{"compound": "B2NP", "space_group": "#156", "method": "LDA", "remark": "doubtful: it includes the strain energy of another functional's geometry", "formation energy [eV/atom]": -0.22}
{"compound": "MnFeIrNi5", "space_group": "#25", "method": "GGA-PBE", "magnetic moment [μB/atom]": 1.08}
{"compound": "Zn4SSe2Te", "space_group": "#8", "method": "LDA", "formation energy [eV/atom]": -0.55}
{"compound": "Rb4V2O7", "space_group": "#12", "method": "r²SCAN", "largest spin moment on one atom [μB]": 0.000}
{"compound": "MgScAlO4", "space_group": "#160", "system": "+1% biaxial strain in the (0001) plane", "method": "GGA-PBE", "strain normal to the (0001) plane [%]": -0.852}
{"compound": "Na6AsPO8", "space_group": "#195", "system": "at 2.5 GPa", "method": "GGA-PBE", "remark": "doubtful", "hole mass (harmonic mean over directions) [m_e]": 4.256}
{"compound": "LaInN2", "space_group": "#123", "method": "MACE-MPA-0 (machine-learned potential)", "formation energy [eV/atom]": -0.43}
{"compound": "GeS", "system": "sheet", "method": "r²SCAN", "ionization potential [eV]": 5.35}
{"compound": "vacancy-ordered double perovskite Rb2SnBr6", "system": "-1.5% biaxial strain in the (110) plane", "method": "GGA-PBEsol", "remark": "without LO-TO splitting", "highest zone-center phonon [cm-1]": 214}
{"compound": "TiSn3S8", "space_group": "#166", "method": "LDA", "remark": "doubtful: it includes the strain energy of another functional's geometry", "formation energy [eV/atom]": -0.75}
{"compound": "In6PAs5", "space_group": "#156", "method": "GFN1-xTB (tight binding)", "volume [Å³/atom]": 27.9}
{"compound": "1T-NbSe2", "space_group": "#164", "method": "r2SCAN+rVV10", "density of states within about 0.2 eV of the Fermi level [states/eV per atom]": 0.597, "mean Fermi velocity [10⁵ m/s]": 4.556}
{"compound": "IrPt", "space_group": "#221", "method": "MACE-MPA-0 (machine-learned potential)", "energy relative to the Cmmm structure [meV/atom]": 176.1}
{"compound": "R8 Ge", "space_group": "R-3", "measured": "Ge (Fd-3m): shear modulus 54.5 GPa (isotropic aggregate from single-crystal data), Young's modulus 131.6 GPa (isotropic aggregate from single-crystal data)", "method": "GFN1-xTB (tight binding)", "density of states within about 0.2 eV of the Fermi level [states/eV per atom]": 0.090, "shear modulus (Hill average) [GPa]": 33.97, "Young's modulus (Hill average) [GPa]": 85.68, "energy relative to the P63/mmc structure [meV/atom]": 148.7}
{"compound": "InSb", "space_group": "#123", "system": "at 0.5 GPa", "measured": "InSb (F-43m) at ambient pressure: volume 34.12 Å³/atom (diffraction)", "method": "PET-MAD-S 1.6 (machine-learned potential)", "volume [Å³/atom]": 28.3}
{"compound": "Mn2CoCuSb2", "space_group": "#115", "system": "+3% biaxial strain in the (100) plane", "method": "revPBE", "density of states within about 0.2 eV of the Fermi level [states/eV per atom]": 0.301, "spin polarisation near the Fermi level [%]": 85.64, "largest spin moment on one atom [μB]": 3.737}